Simulation summary

| Formula | Symmetry | System | Method | Remark | Formation energy [eV/atom] | measured |
|---|---|---|---|---|---|---|
| tristrontium dibismuthide | R3̄ | - | PET-MAD-S 1.6 (machine-learned potential) | - | -1.12 | - |
| AlB₅N₄P₂ | P6̄m2 | - | MS-B86bl | doubtful: it includes the strain energy of another functional's geometry | 0.02 | - |
| Cs₂La₂OSe₃ | P3m1 | - | GGA-PBEsol | - | -1.92 | - |
| Rh4Co5 | I4/mmm | - | SOGGA | - | 0.07 | - |
| AlFe₃Pt₁₂ | P4/mmm | - | PET-OMat-S (machine-learned potential) | not the ground state | -0.33 | - |
| Ru₃Sn₄ | R3̄m | - | r²SCAN | - | -0.06 | - |
| RuCo7 | Pmmm | - | GGA-PBEsol | - | 0.09 | - |
| NbAs | Cmcm | - | mBEEF | doubtful: it includes the strain energy of another functional's geometry | -0.68 | - |
| LaY2Co2B2P3 | I4/mmm | - | r²SCAN | doubtful: it includes the strain energy of another functional's geometry | -0.90 | - |
| Al₄As₃Ga₂Sb₃ | P3m1 | - | LDA | - | -0.23 | - |
| Br₆CrMg | R3̄ | - | GGA-PBEsol | - | -0.99 | - |
| PtNi2Cu2Al5 | P4mm | - | HSE06 | - | -0.59 | - |
| Au₄FePdSb | P4/mmm | - | GGA-PBEsol | not the ground state | 0.06 | - |
| La2TaNbO8 | C2 | - | LDA | doubtful: it includes the strain energy of another functional's geometry | -3.55 | - |
| Cd4S3Se | Pmm2 | - | rev-vdW-DF2 | - | -0.47 | - |
| Ge₄MoZr | F222 | - | r²SCAN | - | -0.25 | - |
| CMoSi₂TiY₂ | Cm | ordered Cm structure with 33% unlike-atom pairs | HSE06 | doubtful: it includes the strain energy of another functional's geometry | -0.72 | - |
| AlCNbTi | P6̄m2 | - | r²SCAN | - | -0.73 | - |
| In3BN2As2 | Cm | - | SevenNet-l3i5 (machine-learned potential) | - | 0.00 | - |
| CdS₃Sn₂ | I4/mmm | - | HSE06 | doubtful: it includes the strain energy of another functional's geometry | -0.43 | - |
| Mn2CrGaO6 | R3 | - | r²SCAN | - | -2.16 | - |
| Pt₃Rh₅ | I4̄m2 | - | MACE-MPA-0 (machine-learned potential) | - | -0.02 | - |
| BeCd₃SSe₃ | P3m1 | - | GGA-PBEsol | - | -0.52 | - |
| As₃Mg₄Rb | P4/mmm | - | PBEsol+D3(BJ) | doubtful: it includes the strain energy of another functional's geometry | -0.61 | - |
| PbTe₂Zn | P3m1 | - | HSE06 | - | -0.41 | - |
| SrPd6Bi | Cmmm | - | GGA-PBEsol | - | -0.31 | - |
| Fe₇Pd₉ | I4/mmm | - | SevenNet-0 (machine-learned potential) | not the ground state; doubtful: it relaxed to a cell whose proportions differ from the given one's by over 8% | -0.08 | - |
| B₄NP₂Sb | Pmm2 | - | HSE06 | doubtful: it includes the strain energy of another functional's geometry | 0.10 | - |
| AlCu₂Rh | Pmm2 | - | PET-OMAD-S (machine-learned potential) | - | -0.27 | - |
| B2 RuTi | Pm3̄m | - | MACE-MPA-0 (machine-learned potential) | - | -0.77 | formation enthalpy = -154 kJ/mol (by calorimetry) |
| CoGeMn | P6₃/mmc | - | LDA | - | -0.20 | - |
| InVW | P3m1 | - | RPA@r²SCAN | - | 0.22 | - |